compound	symmetry	case	functional	remark	result	experimental value
Hf2ZrSe6	P-3m1, trigonal	-3% biaxial (0001) strain at constant perpendicular cell length	PBE+D3(BJ)	-	average nearest-neighbor distance 2.652 angstrom; shortest center-to-vertex distance in the Se coordination polyhedron 2.647 angstrom; maximum first-shell bond length around selenium 2.660 angstrom	-
willemite-II Si3N4	-	-1.2% isotropic strain within the (111) plane	GFN1-xTB (tight binding)	doubtful	hole effective mass (harmonic mean over directions) 2.359 mₑ	-
Li3Au	Fm-3m, cubic	-	LDA	-	near-Fermi-level density of states (DOS, window half-width ≈ 0.2 eV) 0.327 states/eV per atom; Fermi velocity averaged over the Fermi surface 7.218 10⁵ m/s; shear modulus (VRH average) 12.04 GPa; Young's modulus (Voigt–Reuss–Hill average) 33.03 GPa; single-crystal elastic constant C11 45.50 GPa; single-crystal elastic constant C12 41.55 GPa	-
Cu	Fm-3m	-	LDA	-	total DOS at the Fermi energy 0.288 states/eV per atom; Fermi velocity averaged over the Fermi surface 11.21 10⁵ m/s; shear modulus (VRH average) 63.84 GPa; Young's modulus (Voigt–Reuss–Hill average) 172.2 GPa; single-crystal elastic constant C11 233.0 GPa; single-crystal elastic constant C12 167.7 GPa	shear modulus = 48 GPa (fcc), Young's modulus = 124 GPa (bulk), C11 = 168.4 GPa (single crystal, 300 K), C12 = 121.4 GPa (A1, single crystal, 298 K, adiabatic)
ordered PbSe0.5Te0.5	R-3m, rhombohedral	-1% isotropic strain within the (0001) plane	GFN1-xTB (tight binding)	without LO-TO splitting	maximum zone-center phonon frequency (no LO-TO splitting) 170 cm-1	-
trigonal Se	P3221	+2.25% shear strain between [1-100] and [0001]	LDA	-	energy relative to the unstrained structure 1.687 meV atom⁻¹; σ_shear 1.023 GPa	-
BeSeO4	I-4, tetragonal	-	GGA-PBEsol	-	volume per atom 13.1 A^3/atom	-
GaB4N5	R3m, rhombohedral	+2% isotropic strain within the (10-10) plane	GGA-PBEsol	-	effective mass of electrons 0.49 mₑ	-